{"formula": "As2V2O7", "sg": "P21/c", "xc": "DFT-r2SCAN", "highest spin magnetic moment among all atomic sites [μ_B]": 2.600}
{"formula": "CoZnSiO4", "sg": "Imma", "case": "+1% biaxial strain in the (100) plane", "xc": "DFT-PBEsol", "highest spin magnetic moment among all atomic sites [μ_B]": 2.493, "strain energy Es [meV atom⁻¹]": 2.130, "mean in-plane normal stress in the tension-positive convention [GPa]": 3.583}
{"formula": "VO", "sg": "R-3m", "case": "+1% uniaxial strain along [0001]", "xc": "mBJ", "highest spin magnetic moment among all atomic sites [μ_B]": 2.461}
{"formula": "CrN", "sg": "I4/mmm", "xc": "DFT-PBE", "highest spin magnetic moment among all atomic sites [μ_B]": 2.339, "experiment": "CrN (phase not stated): ordered moment = 2.4 μB (for Cr, 77 K)"}
{"formula": "CoPd4Al2", "sg": "Pnma", "xc": "DFT-PBE", "highest spin magnetic moment among all atomic sites [μ_B]": 1.620}
{"formula": "Cr3CuN", "sg": "P-4m2", "case": "on the lattice of Cr3AgN", "xc": "HSE03", "highest spin magnetic moment among all atomic sites [μ_B]": 2.709}
{"formula": "LiCo2Pb6", "sg": "P4/mbm", "xc": "DFT-PBE", "highest spin magnetic moment among all atomic sites [μ_B]": 1.310}
{"formula": "CdMnS2", "sg": "R3m", "xc": "DFT-PBE", "remark": "not the ground state", "highest spin magnetic moment among all atomic sites [μ_B]": 4.153}
{"formula": "Fe2Si", "sg": "P63/mmc", "xc": "DFT-r2SCAN", "highest spin magnetic moment among all atomic sites [μ_B]": 2.472}
{"formula": "KTlCr2F6", "sg": "Fm-3m", "case": "+3% biaxial strain in the (001) plane, other dimensions held", "xc": "AM05", "highest spin magnetic moment among all atomic sites [μ_B]": 3.726, "strain energy Es [meV atom⁻¹]": 10.82, "mean in-plane normal stress in the tension-positive convention [GPa]": 3.336}
{"formula": "alpha-FeSO4", "case": "-2.4% uniaxial strain along [100]", "xc": "LDA+U", "highest spin magnetic moment among all atomic sites [μ_B]": 3.800, "experiment": "unstrained FeSO4 (CrVO4 type, Cmcm): ordered moment = 4.1 μB (for Fe)"}
{"formula": "NaCoO2", "sg": "Pmmn", "case": "-1% uniaxial strain along [001]", "xc": "DFT-PBE", "highest spin magnetic moment among all atomic sites [μ_B]": 1.593, "strain energy Es [meV atom⁻¹]": 0.623, "uniaxial stress σ (positive in tension) [GPa]": -1.686}
{"formula": "SrCaCr4O8", "sg": "Immm", "xc": "DFT-r2SCAN", "highest spin magnetic moment among all atomic sites [μ_B]": 2.890}
{"formula": "Sr2CuWO6", "sg": "I4/m", "case": "-1.5% uniaxial strain along [100]", "xc": "DFT-PBE", "highest spin magnetic moment among all atomic sites [μ_B]": 0.537, "strain energy Es [meV atom⁻¹]": 1.171, "uniaxial stress σ (positive in tension) [GPa]": -2.213, "experiment": "unstrained Sr2CuWO6 (I4/m): ordered moment = 0.57 μB (for Cu, 3 K, high-flux neutron powder diffraction)"}
{"formula": "VO2", "sg": "P4_2/mnm", "case": "on the lattice of SnO2", "xc": "HSEsol", "highest spin magnetic moment among all atomic sites [μ_B]": 0.998}
{"formula": "MnNiTi2O6", "sg": "R3", "xc": "PBEsol+U", "highest spin magnetic moment among all atomic sites [μ_B]": 4.487}
{"formula": "ZnCrF6", "sg": "R-3", "xc": "DFT-PBE", "highest spin magnetic moment among all atomic sites [μ_B]": 1.976}
{"formula": "Gd2SiMoO8", "sg": "I-4", "case": "-1.5% biaxial strain in the (001) plane", "xc": "DFT-PBEsol", "highest spin magnetic moment among all atomic sites [μ_B]": 6.786, "strain energy Es [meV atom⁻¹]": 5.537, "mean in-plane normal stress in the tension-positive convention [GPa]": -4.805}
{"formula": "zincochromite (ZnCr2O4)", "case": "-2.4% biaxial strain in the (001) plane", "xc": "LDA+U", "remark": "not the ground state", "highest spin magnetic moment among all atomic sites [μ_B]": 2.914}
{"formula": "Sr4Ni9O17", "sg": "C2", "xc": "DFT-r2SCAN", "highest spin magnetic moment among all atomic sites [μ_B]": 1.860}
{"formula": "Sr2MnO4", "sg": "I4/mmm", "xc": "WC", "highest spin magnetic moment among all atomic sites [μ_B]": 2.466, "experiment": "ordered moment = 2.42 μB (K2NiF4 type, for Mn, along c, neutron diffraction)"}
{"formula": "K4FeO3", "sg": "C2/m", "xc": "PBE+U", "highest spin magnetic moment among all atomic sites [μ_B]": 3.690}
{"formula": "RbKCo2F8", "sg": "Pmmn", "xc": "PBE+U", "highest spin magnetic moment among all atomic sites [μ_B]": 3.230}
{"formula": "cubic double perovskite Sr2MnWO6", "xc": "DFT-PBEsol", "highest spin magnetic moment among all atomic sites [μ_B]": 3.610, "experiment": "Sr2MnWO6 (P21/c): ordered moment = 4.54 μB (for Mn, 2.4 K, neutron powder diffraction)"}